DFT results

PNO (P32, no. 145) | DD-RSH-CAM | calculated smallest direct gap: 9.247 eV
GaAlB2P4 (Amm2) | DFT-PBEsol | hole mass (harmonic mean over directions): 0.272 m_e | shear modulus (Hill average): 78.71 GPa | Young's modulus (Hill average): 192.7 GPa | Poisson's ratio (Hill average): 0.224 | Vickers hardness (empirical estimate): 11.88 GPa
AlTaGe (P4/nmm, no. 129), at the lattice parameters of MgTaGe | optB88-vdW | density of states within about 0.2 eV of the Fermi level: 0.507 states/eV per atom
P2S3 (diphosphorus trisulfide) (P21/c, no. 14), at the lattice parameters of As2S3 | rVV10 | lowest optical phonon at the zone centre (negative if imaginary): 24.54 cm⁻¹
Hg3SnSeTe3 (P4/mmm, no. 123) | DFT-PBEsol | elastic constant C33: 108.5 GPa | elastic constant C44: 16.54 GPa | Poisson's ratio (Hill average): 0.331 | longitudinal speed of sound in a polycrystal: 3.055 km/s | transverse speed of sound in a polycrystal: 1.534 km/s | elastic Debye temperature: 170.8 K
Hf3Te2Se (R32) | vdW-DF3-opt2 | volume: 22 Å³/atom
CuBSSe (I212121, no. 24) | DFT-r2SCAN | energy of formation: -0.3 eV/atom
CuZnIn2 (P63/mmc, no. 194) | DFT-r2SCAN | density of states within about 0.2 eV of the Fermi level: 0.335 states/eV per atom
WNi2Al (P4/mmm, no. 123) | DFT-PBEsol | energy of formation: -0.3 eV/atom
TiNbV4 (F-43m, no. 216), at the lattice parameters of TiNbCr4 | DFT-PBEsol | lowest optical phonon at the zone centre (negative if imaginary): 174.1 cm⁻¹
Pt2Te2ClF3 (P1, no. 1) | DFT (LDA) | volume: 19 Å³/atom
Ta3RuV2N6 (P-6, no. 174) | DFT-HSE06 | calculated band gap: 0.0 eV
RhPt (Pm-3m) | DFT-PBEsol (remark: without LO-TO splitting) | top optical phonon: 176 cm-1
LaBrClI (Pm, no. 6), [100]–[010] shear strain: +1.12% | SevenNet-l3i5 (machine-learned potential) | energy relative to the unstrained cell: 0.225 meV/atom | shear stress: 0.193 GPa
Ca2LaTaSe6 (R-3, no. 148) | TPSSh | calculated band gap: 1.3 eV
EuMn2Sb2 (P3m1) | DFT-PBEsol (remark: doubtful) | volume: 24 Å³/atom; vs expt.: EuMn2Sb2 (P-3m1): volume = 27.71 Å³/atom (diffraction)
Ta3ZrW2 (P4/mmm, no. 123) | DFT-r2SCAN | density: 15.40 g/cm³ | mean distance to the nearest neighbour: 2.806 Å | lattice constant a: 3.256 Å | lattice constant c: 10.18 Å | mean distance from the Zr site to its 8 nearest neighbours: 3.022 Å
Ni4TiGe3 (Im-3m) | mBEEF | volume: 12 Å³/atom
InAl3P2Bi2 (Cmm2, no. 35) | DFT-r2SCAN | energy of formation: -0.2 eV/atom
BeZnSi2Sb2P2 (C2) | WC | calculated band gap: 0.3 eV
Pt3Zn (I4/mmm, no. 139) | DFT (LDA) | energy of formation: -0.3 eV/atom
Ta4Nb3 (I4/mmm, no. 139) | mBEEF | density of states within about 0.2 eV of the Fermi level: 1.420 states/eV per atom
ScZrGa (P4/nmm, no. 129) | DFT-r2SCAN | density: 5.532 g/cm³ | mean distance to the nearest neighbour: 2.917 Å | lattice constant a: 3.150 Å | lattice constant c: 12.46 Å | mean distance from the Ga site to its 12 nearest neighbours: 3.001 Å
Ta2As3P (P1, no. 1) | DFT-r2SCAN | volume: 17 Å³/atom